Simulation summary

| crystal | space group | case | functional | remark | highest zone-center phonon frequency [cm⁻¹] | measured |
|---|---|---|---|---|---|---|
| Ag2InSn intermetallic | Amm2 | - | r2SCAN | without LO-TO splitting | 146 | - |
| Y2SbO2 | I4/mmm | on the lattice of Y2BiO2 | PBEsol | without LO-TO splitting | 531 | - |
| akimotoite (MgSiO3) | - | +2.25% shear strain between [11-20] and [0001] | HSE06 | without LO-TO splitting | 814 | unstrained MgSiO3 (R-3): highest zone-centre phonon = 802 cm⁻¹ (powder, 293 K, Raman spectroscopy) |
| hafnium aluminum carbide (HfAlC2) | P4/mmm | +2.4% uniaxial strain along [001] | r2SCAN | without LO-TO splitting | 611 | - |
| CaWO4 | I41/a | +2.25% shear strain between [110] and [001] | PBEsol | without LO-TO splitting | 906 | unstrained CaWO4 (scheelite, I41/a): highest zone-centre phonon = 912 cm⁻¹ (single crystal, Raman, Ag mode) |
| Sn3GeSi2 | Imm2 | - | PET-OMAD-S (machine-learned potential) | without LO-TO splitting | 336 | - |
| damiaoite (In2Pt) | - | +2.25% uniaxial strain along [110] | HSE03+SOC | without LO-TO splitting | 140 | - |
| titanium sulfide (Ti4S5) | I4/m | - | MACE-MPA-0 (machine-learned potential) | without LO-TO splitting | 279 | - |
| T-NbYO4 | - | - | r2SCAN | without LO-TO splitting | 801 | NbYO4 (M fergusonite (monoclinic), C2/c): highest zone-centre phonon = 832 cm⁻¹ (Raman-active modes only, Raman spectroscopy) |
| BaScSiF | P4/nmm | -0.75% biaxial strain in the (100) plane | HISS | without LO-TO splitting | 331 | - |
| pyrite-type SnO2 | - | -0.5% uniaxial strain along [111] | r2SCAN | without LO-TO splitting | 659 | unstrained SnO2 (rutile, P42/mnm): highest zone-centre phonon = 779.5 cm⁻¹ (powder, 80 K, Raman spectroscopy) |
| In4AlAsSb4 | R3m | - | PET-OMat-S (machine-learned potential) | without LO-TO splitting | 296 | - |
| Cd2YAsO6 | R3 | - | PBEsol | without LO-TO splitting | 716 | - |
| WMnRuAl intermetallic | F-43m | - | r2SCAN | without LO-TO splitting | 340 | - |
| rock-salt ZnSe | - | +1% biaxial strain in the (001) plane | HSE03 | without LO-TO splitting | 71 | unstrained ZnSe (zinc blende, F-43m): highest zone-centre phonon = 205 cm⁻¹ (powder, 300 K, Raman scattering) |
| tin carbide (Sn7C) | Pmm2 | - | PBEsol | without LO-TO splitting | 491 | - |
| ZrPtZn intermetallic | Cmcm | - | PBEsol | without LO-TO splitting | 219 | - |
| Zr2TiAuN | P4/mmm | - | PBEsol | without LO-TO splitting | 655 | - |
| Ga3PSb2 | P3m1 | +1.5% shear strain between [0001] and [11-20] | r2SCAN | without LO-TO splitting | 345 | - |
| ordered Cs2Sr2As0.5P0.5Bi | I4mm | - | HSE06 | without LO-TO splitting | 185 | - |
| In4Al3P4Bi3 | R3m | - | PBEsol | without LO-TO splitting | 419 | - |
| cesium beryllium arsenide (CsBeAs) | P-6m2 | - | PET-MAD-S 1.6 (machine-learned potential) | without LO-TO splitting | 511 | - |
| AlB2-type CrB2 | P6/mmm | +2.25% biaxial strain in the (11-20) plane, other dimensions held | PBEsol | without LO-TO splitting | 909 | - |
| Rh2PtGa intermetallic | P4/mmm | - | r2SCAN | without LO-TO splitting | 222 | - |